Simulation summary

Task: estimate the rSCAN result for a nanosheet of cadmium diiodide.
Answer: heat of formation -0.9 eV/atom

Q: What does WC give for double perovskite Ba2YBiO6 (lattice fixed to that of Ba2YNbO6)?
A: The calculated VBM–CBM gap is 2.4 eV.

Task: estimate the LDA (VWN) result for NbW (Pm-3m) (pressurized to 12 GPa) (remark: doubtful: the k-mesh, or the interpolation on it, may be too coarse).
Answer: near-Fermi-level density of states (DOS, window half-width ≈ 0.2 eV) 0.545 states/eV per atom

Task: estimate the GGA-PBE result for ordered Ga0.5Al0.5N (P3m1) ((0001) in-plane biaxial strain of +2%).
Answer: directionally averaged hole effective mass (harmonic mean) 0.760 m₀, E_strain 11.14 meV per atom and average in-plane stress (tensile positive) 7.831 GPa

Q: What does PET-MAD-S 1.6 (machine-learned potential) give for carobbiite (potassium fluoride) (pressurized to 10 GPa)?
A: The volume is 16 A^3/atom.
In the lab, KF (Fm-3m) at ambient pressure shows a volume of 19.11 Å³/atom (diffraction).

Q: What does PET-OMat-S (machine-learned potential) give for ZrVN2 (P4/mmm) (remark: without LO-TO splitting)?
A: The highest phonon wavenumber at q = 0 (without LO–TO splitting) is 545 cm^-1.

Task: estimate the Tersoff (force field) result for ordered Ge0.75Si0.25 (Cm) (under +2.25% shear between [001] and [010]).
Answer: E_strain 2.350 meV per atom and shear stress τ 1.528 GPa

Q: What does PBE+D3(BJ) give for TaMo3S6Se2 (Imm2) (remark: doubtful)?
A: The near-Fermi-level density of states (DOS, window half-width ≈ 0.4 eV) is 0.240 states/eV per atom.

Q: What does GGA-PBEsol give for K2TlCrF6 (Fm-3m)?
A: The maximum spin magnetic moment on a single atom is 2.389 μ_B.

Task: estimate the GGA-PBE result for Sc4AlInN6 (C2/m).
Answer: heat of formation -1.3 eV/atom

Q: What does EAM (force field) give for NiFe (P2/m)?
A: The volume is 11 A^3/atom.
In the lab, NiFe (P4/mmm) shows a volume of 11.49 Å³/atom (diffraction).

Task: estimate the GFN1-xTB (tight binding) result for 3R-MoS2 (R3m) (at 0.5 GPa) (remark: doubtful: it relaxed to a cell whose proportions differ from the given one's by over 8%).
Answer: softest optical mode frequency at q = 0 (negative if unstable) 240.9 cm^-1

Task: estimate the r²SCAN result for a nanosheet of tungsten(IV) selenide.
Answer: workfunction 5.2 eV

Q: What does LDA give for BiSb3S6 (R3m)?
A: The softest optical mode frequency at q = 0 (negative if unstable) is 25.83 cm^-1.

Q: What does GLLB-SC give for ordered Ga0.5Al0.5P0.875As0.125 (P3m1)?
A: The directionally averaged hole effective mass (harmonic mean) is 0.313 m₀.

Q: What does GGA-PBEsol give for SnSi2O6 (C222) ((001) in-plane biaxial strain of +1.5%)?
A: The calculated VBM–CBM gap is 3.3 eV.

Task: estimate the MACE-MPA-0 (machine-learned potential) result for Hf2MnNi (P4/mmm).
Answer: heat of formation -0.4 eV/atom

Q: What does rev-vdW-DF2 give for ScGe2SbTe5 (P3m1) ((0001)-plane biaxial strain: -3%, cell clamped out of plane)?
A: The E_strain is 18.49 meV per atom and the average in-plane stress (tensile positive) is -3.572 GPa.

Q: What does AM05 give for Pt2PdNiSi4 (Pm) ((010) in-plane biaxial strain of -0.5%)?
A: The near-Fermi-level density of states (DOS, window half-width ≈ 0.2 eV) is 0.257 states/eV per atom.

Q: What does PET-OMat-S+D3(BJ) (machine-learned potential) give for InSbSeTe2 (R3m) (uniaxial [1-100] strain of +0.75%)?
A: The volume is 29 A^3/atom.

Task: estimate the r²SCAN result for RuIrO4 (Cmmm) (-1.6% biaxial strain in the (010) plane).
Answer: lattice strain perpendicular to the (010) planes 0.832 %

Task: estimate the LDA result for ScRuP (P-62m) ((0001) in-plane biaxial strain of -1%).
Answer: near-Fermi-level density of states (DOS, window half-width ≈ 0.2 eV) 0.334 states/eV per atom

Q: What does GGA-PBEsol give for Si4C3Ge (P6_3mc) (uniaxial [0001] strain of -3%)?
A: The calculated VBM–CBM gap is 0.0 eV.

Task: estimate the GGA-PBE result for ordered Zr0.25Ti0.75N (Cmmm) (uniaxial [100] strain of +3%).
Answer: volume 10 A^3/atom